| formula | symmetry | measured | method | calculated largest E_g near the Fermi energy [eV] | calculated E_gap (HOMO-LUMO) [eV] |
|---|---|---|---|---|---|
| Cu2Rb2S4Ti | #132 | band gap 2.19 eV (optical absorption) | r2SCAN meta-GGA | 1.844 | 1.844 |